In experiments on LaAlGe (I41md), a = 4.334, c = 14.81 Å (LaPtSi-type tetragonal, single crystal, 250 K, single-crystal x-ray diffraction). r2SCAN predicts that LaAlGe (I41md) has a lattice constant a of 4.378 Å, a c lattice constant of 14.76 Å, a density ρ of 5.602 g/cm^3, an average distance from each atom to its closest neighbor of 2.738 Å and an Al–neighbour distance averaged over the 3 closest atoms of 2.494 Å.

r2SCAN+rVV10 predicts that Hf3TiSe5Te3 (P3m1) (external pressure of 8 GPa) has a lattice constant a of 3.634 Å, a c lattice constant of 23.67 Å, a density ρ of 8.345 g/cm^3, an average distance from each atom to its closest neighbor of 2.657 Å, a shortest Hf–X distance (X in the first shell) of 2.620 Å and a longest Hf bond length in the first coordination shell of 2.797 Å.

r2SCAN predicts that TiCu2Al2 (I4/mmm) has a lattice constant a of 3.014 Å, a c lattice constant of 15.46 Å, a density ρ of 5.414 g/cm^3 and an average distance from each atom to its closest neighbor of 2.535 Å.

r2SCAN+D3(BJ) gives PoSe2 (P-1) a lattice constant a of 4.050 Å, a cell parameter along the b axis of 4.488 Å, a c lattice constant of 5.422 Å, a density ρ of 6.930 g/cm^3, an average distance from each atom to its closest neighbor of 2.585 Å and a nearest-neighbor distance averaged over Se atoms of 2.424 Å.

Measurements on Sb2S3 (Pnma) find a = 11.33, b = 3.83, c = 11.25 Å (diffraction, on the paper's own axes). Measurements on unstrained Sb2S3 (orthorhombic, Pnma) find a density of 4.64 g/cm³. HSE06+D3 gives stibnite Sb2S3 (Pnma) (-1% uniaxial strain along [001]) a lattice constant a of 11.59 Å, a cell parameter along the b axis of 3.818 Å, a c lattice constant of 11.08 Å, a density ρ of 4.603 g/cm^3, an average distance from each atom to its closest neighbor of 2.488 Å and a shortest Sb–X distance (X in the first shell) of 2.448 Å.

As measured, unstrained KAuO2 (Pmmm) has a density of 7.06 g/cm³ (X-ray powder diffraction). r2SCAN predicts that KAuO2 (potassium aurate) (Cmcm) (+0.75% biaxial strain parallel to (001)) has a lattice constant a of 4.263 Å, a cell parameter along the b axis of 12.08 Å, a c lattice constant of 5.997 Å, a density ρ of 5.764 g/cm^3, an average distance from each atom to its closest neighbor of 2.177 Å and a shortest O–X distance (X in the first shell) of 2.006 Å.

HSE06 predicts that FeCuC5N6O (I4mm) (-1.2% biaxial strain in the (001) plane) has a lattice constant a of 7.018 Å, a c lattice constant of 11.07 Å, a density ρ of 1.703 g/cm^3, an average distance from each atom to its closest neighbor of 1.234 Å, a longest N bond length in the first coordination shell of 1.152 Å and a lattice strain perpendicular to the (001) planes of 0.350 %.

PBEsol gives ReFeNi (P3m1) (remark: not the ground state) a lattice constant a of 2.609 Å, a c lattice constant of 6.181 Å, a density ρ of 13.71 g/cm^3 and an average distance from each atom to its closest neighbor of 2.508 Å.

In the lab, unstrained BeS (cubic, F-43m) shows a density of 2.36 g/cm³ (298 K). r2SCAN gives wurtzite beryllium sulfide (P63mc) (-1% biaxial strain parallel to (0001)) a lattice constant a of 3.403 Å, a c lattice constant of 5.684 Å, a density ρ of 2.393 g/cm^3, an average distance from each atom to its closest neighbor of 2.094 Å, a shortest Be–X distance (X in the first shell) of 2.094 Å and a longest Be bond length in the first coordination shell of 2.118 Å.

r2SCAN gives Co2NbV (P4/mmm) a lattice constant a of 2.670 Å, a c lattice constant of 3.547 Å, a density ρ of 8.591 g/cm^3, an average distance from each atom to its closest neighbor of 2.591 Å, a V–neighbour distance averaged over the 12 closest atoms of 2.617 Å and a Nb–neighbour distance averaged over the 12 closest atoms of 2.617 Å.

As measured, unstrained HfO2 (phase not stated) has a density of 10.1 g/cm³. r2SCAN gives tetragonal hafnia (-1.5% biaxial strain parallel to (110)) a lattice constant a of 3.545 Å, a c lattice constant of 5.096 Å, a density ρ of 10.92 g/cm^3, an average distance from each atom to its closest neighbor of 2.051 Å, a shortest Hf–X distance (X in the first shell) of 2.051 Å and a longest Hf bond length in the first coordination shell of 2.332 Å.

r2SCAN predicts that GeSiC2 (R3m) (+0.5% uniaxial strain along [0001]) has a lattice constant a of 3.152 Å, a c lattice constant of 16.25 Å, a density ρ of 4.443 g/cm^3, an average distance from each atom to its closest neighbor of 1.776 Å, a shortest Ge–X distance (X in the first shell) of 1.969 Å and a longest Ge bond length in the first coordination shell of 1.969 Å.

HSE06+D3 predicts that GaSF (R3m) (external pressure of 2 GPa) has a lattice constant a of 3.610 Å, a c lattice constant of 14.61 Å, a density ρ of 3.649 g/cm^3, an average distance from each atom to its closest neighbor of 1.931 Å, a shortest Ga–X distance (X in the first shell) of 1.759 Å and a longest Ga bond length in the first coordination shell of 1.759 Å.

HSE06+D3 predicts that ZnAsS3 (C2/m) (+1.5% biaxial strain in the (001) plane) has a lattice constant a of 6.164 Å, a cell parameter along the b axis of 10.68 Å, a c lattice constant of 6.882 Å, a density ρ of 3.640 g/cm^3, an average distance from each atom to its closest neighbor of 2.241 Å and a shortest Zn–X distance (X in the first shell) of 2.579 Å.

HSE06 predicts that Ga6P2As3Sb (P-4m2) has a lattice constant a of 4.020 Å, a c lattice constant of 17.06 Å, a density ρ of 4.979 g/cm^3, an average distance from each atom to its closest neighbor of 2.443 Å, a shortest Sb–X distance (X in the first shell) of 2.588 Å and a longest Sb bond length in the first coordination shell of 2.588 Å.

Experimentally, V2B3 (Cmcm) has a = 3.06, b = 18.429, c = 2.984 Å (diffraction, on the paper's own axes). r2SCAN predicts that V2B3 (Cmcm) (-2% biaxial strain in the (001) plane) has a lattice constant a of 2.961 Å, a cell parameter along the b axis of 17.97 Å, a c lattice constant of 2.991 Å, a density ρ of 5.604 g/cm^3, an average distance from each atom to its closest neighbor of 1.911 Å and a shortest B–X distance (X in the first shell) of 1.697 Å.